{"compound": "BaGa2Te2Se2", "space_group": "Cccm", "method": "r2SCAN+rVV10", "shear modulus [GPa]": 17, "elastic modulus (E) [GPa]": 42}
{"compound": "orthorhombic Al₂Te₂Se", "space_group": "#44", "method": "r2SCAN+rVV10", "shear modulus [GPa]": 19, "elastic modulus (E) [GPa]": 47}
{"compound": "tetragonal W₂B", "space_group": "#140", "method": "DFT (r2SCAN)", "shear modulus [GPa]": 171, "elastic modulus (E) [GPa]": 442}
{"compound": "orthorhombic LiTiVO₄", "space_group": "#74", "method": "r2SCAN+U", "shear modulus [GPa]": 72, "elastic modulus (E) [GPa]": 183}
{"compound": "rhombohedral Ca₅Y₃S₈", "space_group": "#166", "method": "r2SCAN+rVV10", "shear modulus [GPa]": 51.5, "elastic modulus (E) [GPa]": 126}
{"compound": "orthorhombic Ba₂Ta₂O₇", "space_group": "#63", "method": "DFT (r2SCAN)", "shear modulus [GPa]": 67, "elastic modulus (E) [GPa]": 167}
{"compound": "ilmenite-type MgMnO₃", "method": "DFT (r2SCAN)", "shear modulus [GPa]": 102, "elastic modulus (E) [GPa]": 258}
{"compound": "cubic Ti₃NbC₄", "space_group": "#221", "method": "DFT (r2SCAN)", "shear modulus [GPa]": 209, "elastic modulus (E) [GPa]": 501, "measured": "Ti0.75Nb0.25C (alloy, Fm-3m): Young's modulus = 497 GPa (nanoindentation)"}
{"compound": "HgNb2O6", "space_group": "C2/m", "method": "DFT (r2SCAN)", "shear modulus [GPa]": 37, "elastic modulus (E) [GPa]": 100}
{"compound": "Li11Mn12(BO3)12", "space_group": "P1", "method": "r2SCAN+U", "shear modulus [GPa]": 41, "elastic modulus (E) [GPa]": 108}
{"compound": "InAl2N3", "space_group": "Cmc21", "method": "DFT (r2SCAN)", "shear modulus [GPa]": 102, "elastic modulus (E) [GPa]": 258}
{"compound": "orthorhombic YReFe₁₁", "space_group": "#44", "method": "DFT (r2SCAN)", "shear modulus [GPa]": 81, "elastic modulus (E) [GPa]": 206}
{"compound": "Cu4Te3S", "space_group": "Pmn21", "method": "r2SCAN+rVV10", "shear modulus [GPa]": 10, "elastic modulus (E) [GPa]": 29}
{"compound": "ErCoIn5", "space_group": "P4/mmm", "method": "DFT (r2SCAN)", "shear modulus [GPa]": 41, "elastic modulus (E) [GPa]": 104}
{"compound": "hexagonal LaNiSb", "space_group": "#194", "method": "DFT (r2SCAN)", "shear modulus [GPa]": 34, "elastic modulus (E) [GPa]": 91}
{"compound": "NaLuTi2O6", "space_group": "Pmn21", "method": "DFT (r2SCAN)", "shear modulus [GPa]": 88, "elastic modulus (E) [GPa]": 227}